{"formula": "Ge3C5", "sg": "P1", "xc": "r2SCAN", "volume [Å³ per atom]": 11.7}
{"formula": "Ca2IrGaN", "sg": "P4/mmm", "xc": "HSE12+SOC", "volume [Å³ per atom]": 19.0}
{"formula": "HfCu4Zn", "sg": "F-43m", "xc": "LDA+U", "volume [Å³ per atom]": 12.8}
{"formula": "Sn5GeSi3C", "sg": "Cm", "case": "external pressure of 1.5 GPa", "xc": "r2SCAN", "volume [Å³ per atom]": 24.4}
{"formula": "MgZn2SeTe2", "sg": "I-4m2", "xc": "PET-OMAD-S (machine-learned potential)", "volume [Å³ per atom]": 27.6}
{"formula": "YMn2Ga2", "sg": "I4/mmm", "xc": "PET-OMat-S (machine-learned potential)", "remark": "not the ground state", "volume [Å³ per atom]": 17.3}
{"formula": "Zn6S4SeTe", "sg": "P3m1", "xc": "r2SCAN+D4", "volume [Å³ per atom]": 21.2}
{"formula": "ZrTe2", "sg": "R-3m", "xc": "HSE06+D3(BJ)", "volume [Å³ per atom]": 29.0}
{"formula": "LuSb2O4Cl", "sg": "P4/mmm", "xc": "MACE-MPA-0 (machine-learned potential)", "volume [Å³ per atom]": 15.2}
{"formula": "Mg3Cu3Ge", "sg": "R-3m", "xc": "HSE06", "volume [Å³ per atom]": 16.9}
{"formula": "CaGa2Se4", "sg": "P-42m", "xc": "LDA", "volume [Å³ per atom]": 27.4, "experimental value": "CaGa2Se4 (Fddd): volume 25.00 Å³/atom (diffraction)"}
{"formula": "Cd2N2Se3S3", "sg": "P1", "xc": "r2SCAN+D3(BJ)", "volume [Å³ per atom]": 19.6}
{"formula": "Pb2TeSe4S2", "sg": "C2", "xc": "r2SCAN+rVV10", "volume [Å³ per atom]": 26.4}
{"formula": "MgCd3Zn2Se6", "sg": "P3m1", "xc": "r2SCAN+rVV10", "volume [Å³ per atom]": 26.0}
{"formula": "Cs2HgGeSe4", "sg": "I-42m", "xc": "r2SCAN", "volume [Å³ per atom]": 33.2}
{"formula": "CoPtGeSi", "sg": "Pmc21", "xc": "r2SCAN", "volume [Å³ per atom]": 13.9}
{"formula": "Zn2ZrO4", "sg": "C2/m", "xc": "MACE-MPA-0 (machine-learned potential)", "volume [Å³ per atom]": 13.6}
{"formula": "CsRbSn2O3", "sg": "R-3m", "case": "-0.8% (10-10) biaxial strain", "xc": "PET-OMAD-S (machine-learned potential)", "volume [Å³ per atom]": 24.0}
{"formula": "NbIrCo2", "sg": "P4/mmm", "case": "+1.6% (110) biaxial strain", "xc": "r2SCAN+rVV10", "volume [Å³ per atom]": 13.2}
{"formula": "Sr2HfO4", "sg": "Pbam", "xc": "r2SCAN", "volume [Å³ per atom]": 14.8}
{"formula": "Ba2Bi2O2Se3", "sg": "C2/m", "xc": "PBEsol", "volume [Å³ per atom]": 25.8, "experimental value": "Ba2Bi2O2Se3 (P21/c): volume 26.45 Å³/atom (295 K, diffraction)"}
{"formula": "Li2LaInO4", "sg": "I-42m", "xc": "PBEsol", "volume [Å³ per atom]": 12.3}
{"formula": "KNaTiF6", "sg": "P312", "xc": "PBEsol", "volume [Å³ per atom]": 16.6}
{"formula": "ScPt2Zn", "sg": "I4/mmm", "case": "-0.75% uniaxial strain along [100]", "xc": "HSE06", "volume [Å³ per atom]": 15.7}
{"formula": "Ta2NbMoP4", "sg": "P3m1", "xc": "PET-MAD-S 1.6 (machine-learned potential)", "volume [Å³ per atom]": 15.4}
{"formula": "BaFeO3", "sg": "Pm-3m", "case": "-2.25% (001) biaxial strain", "xc": "HSE06", "volume [Å³ per atom]": 11.9, "experimental value": "unstrained BaFeO3 (R3m): volume 13.08 Å³/atom (293 K, diffraction)"}
{"formula": "Zn2SeTe", "sg": "P3m1", "case": "external pressure of 1 GPa", "xc": "PBEsol", "volume [Å³ per atom]": 24.7}
{"formula": "RuGe", "sg": "P6/mmm", "xc": "r2SCAN-L", "volume [Å³ per atom]": 16.9}
{"formula": "Ga4N3As", "sg": "P3m1", "xc": "optB86b-vdW", "volume [Å³ per atom]": 14.0}
{"formula": "SC16 GaAs", "case": "+3% [001] uniaxial strain", "xc": "PBEsol", "volume [Å³ per atom]": 21.1, "experimental value": "unstrained GaAs (F-43m): volume 22.59 Å³/atom (diffraction)"}
{"formula": "Ga2Al2PSb3", "sg": "R3m", "xc": "r2SCAN", "volume [Å³ per atom]": 27.0}
{"formula": "double perovskite Ba2ScSbO6", "xc": "SevenNet-l3i5 (machine-learned potential)", "volume [Å³ per atom]": 14.4}